Simulation summary

Experiment gives NaH (Fm-3m) a bulk modulus of 19.4 GPa (powder, high-pressure X-ray diffraction).
Q: What does PBEsol give for NaCl-type NaH?
A: The compression modulus is 24 GPa.

Task: estimate the PBEsol result for monoclinic ordered TaMo0.5W0.5SiC3 [Cm, no. 8] ((001)-plane biaxial strain: +2.4%).
Answer: V/N 12.5 A^3/atom

Q: What does SOGGA give for rhombohedral CaPd4In2Sn [R-3m, no. 166]?
A: The mean density of states in a window of roughly ±0.2 eV centred on EF is 0.336 states/eV per atom.

Q: What does PBEsol give for monoclinic Cd2Sn2SiO8 [C2/m, no. 12] (at 7.5 GPa) (remark: doubtful)?
A: The hole effective mass (harmonic mean over directions) is 1.735 m_0.

In experiments on CdSe (phase not stated), the band gap is 1.8 eV (300 K, direct; wurtzite or zinc blende not distinguished).
Q: What does HSE06+D3 give for rhombohedral CdSe [R-3m, no. 166]?
A: The calculated VBM–CBM gap is 1.64 eV.

Task: estimate the rVV10 result for C17H13F3O5S [P-1] (at 1 GPa).
Answer: b 9.119 Å, cell length c 10.96 Å, D_calc 1.735 g/cm3, average nearest-neighbor distance 1.221 Å, shortest bond length from O to its first coordination sphere 1.366 Å and longest center-to-vertex distance in the O coordination polyhedron 1.607 Å

Measurements on unstrained Mg2PN3 (Cmc21) find a band gap of 5.0 eV (powder, diffuse reflectance).
Task: estimate the HSE06 result for orthorhombic Mg2PN3 [Cmc2_1, no. 36] (uniaxial strain ∥ [001]: +1.5%, transverse dimensions constant).
Answer: calculated VBM–CBM gap 5.04 eV

When unstrained ZrTiO4 (alloy, Pbcn) is measured, the band gap is 3.65 eV (diffuse reflectance at room temperature).
Task: estimate the HSE06 result for ZrTiO4 [P-421m] (+2% uniaxial strain along [001], other dimensions held).
Answer: calculated smallest direct gap 3.958 eV and hole effective mass (harmonic mean over directions) 2.066 m_0